orthorhombic ordered Zr0.5Ti0.5Si2 (010) surface (Amm2, orthorhombic), 3.6 Å film by PBE -> surface energy 1.93 J/m2
orthorhombic ordered NbAs0.5P0.5 (Imm2, orthorhombic) by TPSS -> density of states within about 0.4 eV of the Fermi level 0.260 states/eV per atom
AgSnSe2 (R-3m), neutral Se vacancy, 28-atom cell by PBE -> mean outward shift of the defect site's first shell of neighbours 0.085 Å, largest shift of a host atom 0.117 Å
tetragonal lithium manganese arsenate (LiMnAsO4) (I-4, tetragonal), (100) slab, 5.0 Å film by PBE -> surface energy 0.51 J/m2
Al2B3N4P (Cm), neutral N vacancy (next to 4 B), 30-atom cell, from the pure elements by PBE (remark: doubtful: it includes the strain energy of another functional's geometry) -> formation energy 4.38 eV
monoclinic GaAl3Sb2As2 (Pm, monoclinic) by r²SCAN -> density 4.347 g/cm³, mean distance to the nearest neighbour 2.517 Å, lattice constant a 6.878 Å, lattice constant b 4.180 Å, lattice constant c 7.229 Å, β of the conventional cell 90.03 °
KYS2 (R-3m) by r²SCAN -> lattice constant a 4.042 Å, lattice constant c 21.95 Å, density 3.082 g/cm³, mean distance to the nearest neighbour 2.871 Å, shortest distance between two atoms 2.765 Å [experiment: a = 4.022 Å (X-ray diffraction)]
WCrS2Se2 (P3m1), neutral S vacancy (next to 3 W), 24-atom cell by LDA -> computed gap between filled and empty levels 0.063 eV
trigonal Pd2Te2SeS (P3m1, trigonal), neutral antisite Se on the Pd sublattice (next to 6 Te), 36-atom cell, from the pure elements by rev-vdW-DF2 (remark: doubtful: it includes the strain energy of another functional's geometry) -> formation energy 1.30 eV
Hf5Al2C3 (R-3m), Ta substituting for Hf (site 1 of 3), 6.67% Ta by PBE -> density of states within about 0.4 eV of the Fermi level 0.280 states/eV per atom
Zr2As3Se (P4mm) by PBEsol -> density of states within about 0.4 eV of the Fermi level 0.246 states/eV per atom
rhombohedral InGaS3 (R3c, rhombohedral) by PBEsol -> bulk modulus 82 GPa
chalcopyrite AGS (I-42d, tetragonal) by LDA -> lattice constant a 5.590 Å, lattice constant c 10.50 Å, density 4.893 g/cm³, mean distance to the nearest neighbour 2.331 Å, shortest distance between two atoms 2.287 Å [experiment: a = 5.75 Å (chalcopyrite, 300 K), density = 4.58 g/cm³]
Nb4Te3SSe4, sheet by SevenNet-l3i5 (machine-learned potential) -> formation energy -0.68 eV/atom
tetragonal NiAl4 (110) surface (I4/m, tetragonal), 4.3 Å film by PBE -> work function 4.39 eV
orthorhombic In2GaPAs2 (Imm2, orthorhombic), Ti on the In site (next to 4 As), 1 in 10 by r2SCANh (remark: doubtful) -> net spin moment of the cell 1 μB
orthorhombic ScZrGa2Ge2 (Amm2, orthorhombic) by r²SCAN -> lattice constant a 3.968 Å, lattice constant b 3.893 Å, lattice constant c 13.89 Å
cubic Co3Au (Pm-3m, cubic) by PBEsol -> density of states within about 0.4 eV of the Fermi level 1.091 states/eV per atom, spin polarisation near the Fermi level -75.54 %, largest spin moment on one atom 1.786 μB
monoclinic MoCrO5S (Pm, monoclinic), freestanding sheet, 1 layer by HSEsol (remark: doubtful) -> electron affinity 6.40 eV
trigonal Te (P3121), (0001) surface, 8.0 Å film by RPBE+D3 (remark: doubtful: it includes the strain energy of another functional's geometry) -> surface energy 0.69 J/m2
cubic V4GaS8 (001) surface (F-43m, cubic), 9.7 Å film by r²SCAN -> largest spin moment on one atom 1.562 μB
Cd2ZrTiO6 (R3) by MACE-MPA-0 (machine-learned potential) -> volume 13.4 Å³/atom
monoclinic YAlGaN3 (Cc, monoclinic) by PET-OMat-S (machine-learned potential) -> formation energy -1.16 eV/atom
trigonal PtNiAl3 (P3m1, trigonal) by PBE -> formation energy -0.80 eV/atom
molybdenum(IV) sulfide (MoS2), freestanding sheet by PBE -> ionization potential 5.97 eV
orthorhombic ordered Ga0.2Al0.8Sb (010) surface (Imm2, orthorhombic), 10.9 Å film by rev-vdW-DF2 -> ionization potential 4.86 eV
Bi2Te3 (R-3m), sheet, 2 layers by HSEsol -> computed band gap 0.81 eV [experiment: Bi2Te3 (rhombohedral tetradymite, R-3m): band gap = 0.14 eV (film, 10 layers, 300 K, ARPES)]
tetragonal Pb2MgSeTe2 (110) surface (I4mm, tetragonal), 6.3 Å film by PBEsol (remark: doubtful: it includes the strain energy of another functional's geometry) -> surface energy 0.25 J/m2
monoclinic Zr2TiPtSi4 (Pm, monoclinic), As on the Si site (site 2 of 4), under -2% of biaxial strain in the (001) plane (on the ordered crystal's own axes), 25% As by PBEsol+SOC (remark: doubtful: the average over energy may be far from the value at the Fermi level itself, and can even change the other way) -> density of states within about 0.4 eV of the Fermi level 0.522 states/eV per atom
trigonal Co2AlPb2 (P-3m1, trigonal), neutral interstitial Al, 30-atom cell, from the pure elements by LDA -> formation energy 0.32 eV
hexagonal AlCu (P6_3/mmc, hexagonal) by PBEsol -> density of states within about 0.4 eV of the Fermi level 0.229 states/eV per atom
rhombohedral ordered In0.25Ga0.75Sb (11-20) surface (R3m, rhombohedral), 4.5 Å film by LDA (remark: doubtful: it includes the strain energy of another functional's geometry) -> surface energy 0.51 J/m2